Simulation summary

Formula, Space group, Case, Theory, Remark, Result, lab value
LuZn3InO6, R3m, -, r2SCAN-L, doubtful: it includes the strain energy of another functional's geometry, ΔEf -2.0 eV/atom, -
Ba5P4, Cmce, "biaxial ε∥ = +3%, (001) plane", DD-r2SCANH, -, calculated Eg 1.8 eV, -
chalcopyrite copper indium disulfide, I-42d, pressure: 3 GPa, PET-MAD-S 1.6 (machine-learned potential), -, average κL at 300 K 5.816 W/(m K); lattice thermal conductivity perpendicular to the c axis at 300 K 5.539 W/(m K); κL along the c axis at 300 K 6.371 W/(m K); mean κ_lat of the monoisotopic crystal at T = 300 K 5.841 W/(m K), "CuInS2 (chalcopyrite, I-42d) at ambient pressure: thermal conductivity = 0.037 W/(cm K)"
SiO2, Ama2, -, PBEsol, -, calculated min. direct gap 5.696 eV, "SiO2 (P42/mnm): optical gap = 8.75 eV (single crystal, 290 K, optical absorption threshold)"
Ta2Al, P-62m, -, PBEsol, without LO-TO splitting, highest optical phonon frequency at Γ 336 cm-1, -
PbSi4C5, I-4m2, -, PBEsol, -, lowest optical phonon frequency at Γ (imaginary shown as negative) 104.3 cm-1, -
Fe2AlGa3O8, R-3m, -, LDA, not the ground state, density of states N(E) averaged over approximately EF ± 0.4 eV 0.491 states/eV per atom; spin polarization ratio near the Fermi energy -98.77 %; max. atomic spin moment ms 3.562 μ_B, -
CGe2Si7, R3m, -, r2SCAN, -, cell volume per atom 19 Å³ per atom, -
Cs2TlCl3, Immm, "biaxial ε∥ = -0.75%, (001) plane", r2SCAN, -, cell volume per atom 39 Å³ per atom, -
HgZn3Te4, P3m1, -, Stillinger-Weber (force field), -, lowest optical phonon frequency at Γ (imaginary shown as negative) 31.57 cm-1, -
LaZr3, P4/mmm, -, PET-OMat-S (machine-learned potential), -, lowest optical phonon frequency at Γ (imaginary shown as negative) 61.77 cm-1, -
K2NaYI6, R3, -, DD-RSH-CAM, -, calculated min. direct gap 5.940 eV, -